Computed values

Formula & Symmetry & System & experiment & Method & Remark & Result \\
\hline
C10H6As4O4 & Fmmm & - & - & r²SCAN+D3(BJ)-ATM & - & mean atomic volume 15 Å³ per atom \\
ScNi2Cd & Fm-3m & on the lattice of ScPd2Cd & - & SevenNet-l3i5 (machine-learned potential) & - & longitudinal wave speed c$_{L}$ in a polycrystal 3.345 km/s; polycrystalline shear wave velocity 1.571 km/s; Debye temperature from elastic constants 201.7 K \\
Al$_{4}$HgAs$_{4}$Se & R3m & at the lattice parameters of HgGa$_{4}$As$_{4}$Se & - & PBEsol & - & electron band mass 0.09 m_0 \\
HfCdN$_{2}$ & P3m1 & - & - & SCAN+rVV10 & - & E$_{f}$ -1.0 eV/atom \\
TaZr$_{5}$Ge$_{4}$ & P4/m & -1% equibiaxial strain in (001) & - & rVV10 & doubtful: the k-mesh, or the interpolation on it, may be too coarse & N(E) within ~0.2 eV of E$_{F}$ 0.675 states/eV per atom \\
VNb$_{3}$S$_{6}$Se$_{2}$ & P3m1 & - & - & rVV10 & - & E$_{f}$ -1.0 eV/atom \\
CO2 & P42/mnm & started as P41212 & CO2 (Pa-3): volume 14.82 Å³/atom (150 K, diffraction) & rVV10 & doubtful: two programs disagree under rVV10 & mean atomic volume 14 Å³ per atom \\
PbTiAs2O8 & P-3 & on the lattice of BaTiAs2O8 & - & r²SCAN & - & median energy of optical transitions 6.721 eV \\
BiGdNdSb$_{3}$ & C2/m & - & - & PBE+U & - & mean atomic volume 30 Å³ per atom \\
AlNb$_{3}$ZrN$_{5}$ & Imm2 & - & - & TM & - & N(E) within ~0.2 eV of E$_{F}$ 0.418 states/eV per atom \\
Nb$_{9}$Cr & P4/mmm & - & - & r²SCAN & - & mean atomic volume 17 Å³ per atom \\
Ag$_{3}$PTe$_{2}$S$_{2}$ & Pc & - & - & PBEsol & - & harmonic average of the effective mass of holes over crystal directions 0.653 m_0 \\
Au$_{2}$BeSiTe$_{4}$ & I-42m & - & - & MACE-MPA-0 (machine-learned potential) & - & elastic modulus C$_{44}$ 17.08 GPa; Poisson's ratio (Voigt–Reuss–Hill average) 0.377; longitudinal wave speed c$_{L}$ in a polycrystal 3.113 km/s; polycrystalline shear wave velocity 1.383 km/s; Debye temperature from elastic constants 152.3 K \\
VIn$_{2}$AsO$_{8}$ & I-4 & - & - & HSE06 & - & strong-absorption onset (α = 10 μm⁻¹) 4.562 eV; optical reflectance for 589 nm light 13.33 %; index of refraction at 589 nm 2.150; extinction coefficient k at 589 nm 0.000; index of refraction at 193 nm 2.301; extinction coefficient k at 193 nm 0.704 \\
SbGa$_{3}$N$_{4}$ & Cm & - & - & HSE06 & - & computed electronic band gap 2.1 eV \\
Nb & Fd-3m & - & - & LDA (VWN) & - & N(E) within ~0.2 eV of E$_{F}$ 1.046 states/eV per atom \\
Fe$_{8}$V & I4/mmm & +1.5% equibiaxial strain in (001) & - & PBEsol & doubtful & mean atomic volume 11 Å³ per atom \\
ordered GaP$_{0.5}$As$_{0.5}$ & Cm & - & GaP0.5As0.5 (alloy, F-43m): band gap 2.0 eV (300 K) & GW (G₀W₀@r²SCAN) & - & computed electronic band gap 2.0 eV \\
Cu$_{2}$B$_{2}$S$_{3}$Se & Pc & - & - & sX-LDA & - & computed electronic band gap 2.5 eV \\
Zn$_{4}$IrCr & C2/m & - & - & PBEsol+DMFT & not the ground state & computed electronic band gap 0.0 eV \\
N2Te3O & Cc & - & - & SOGGA11 & - & N(E) within ~0.4 eV of E$_{F}$ 0.208 states/eV per atom \\
AuRuBa$_{2}$ & R3m & - & - & PET-OMat-S (machine-learned potential) & - & elastic modulus C$_{11}$ 62.89 GPa; elastic modulus C$_{12}$ 38.36 GPa; elastic modulus C$_{13}$ 2.46 GPa; elastic modulus C$_{33}$ 7.30 GPa; elastic modulus C$_{44}$ -1.31 GPa \\
Sc4SnTe3 & Pm-3m & on the lattice of Sc4GeTe3 & - & PBEsol & - & bulk modulus B$_{0}$ 85 GPa \\
In2CS & I-42d & +1.5% uniaxial strain along [110] & - & HSE06 & - & average strain perpendicular to the loading direction -0.456 % \\
Ti$_{3}$Zr$_{2}$Ge$_{4}$ & P2$_{1}$/c & +2.4% equibiaxial strain in (001), other strain components zero & - & r²SCAN & - & N(E) within ~0.4 eV of E$_{F}$ 0.607 states/eV per atom; E(ε) − E(0) 19.28 meV per atom; average in-plane stress (tensile positive) 7.321 GPa \\
Zn4PbGeO8 & C2/m & - & - & PBEsol & - & E$_{f}$ -1.4 eV/atom \\
Al$_{5}$CrTi$_{6}$ & P2/m & - & - & PBEsol & - & N(E) within ~0.4 eV of E$_{F}$ 0.885 states/eV per atom \\
Pd12AuIn3 & P4/mmm & - & - & r²SCAN & - & mean atomic volume 16 Å³ per atom \\
ordered Mg$_{0.5}$Cd$_{0.5}$Se & Amm2 & - & - & r²SCAN & - & computed electronic band gap 1.9 eV \\
Fe2Mn3Pt2Ni & Amm2 & - & - & PET-OMat-S (machine-learned potential) & doubtful: it relaxed to a cell whose proportions differ from the given one's by over 8% & lowest Γ-point phonon frequency excluding acoustic modes (imaginary reported as negative) 102.6 cm^-1 \\
Zr$_{6}$NbSc & P-6m2 & - & - & r²SCAN & - & mean atomic volume 23 Å³ per atom \\
RuHfGe & Pnma & +1% equibiaxial strain in (100), other strain components zero & - & r²SCAN & - & average nearest-neighbour interatomic distance 2.611 Å; minimum first-shell coordination distance d$_{min}$ of Ru 2.492 Å; distance from Ru to its farthest first-shell neighbor 2.553 Å \\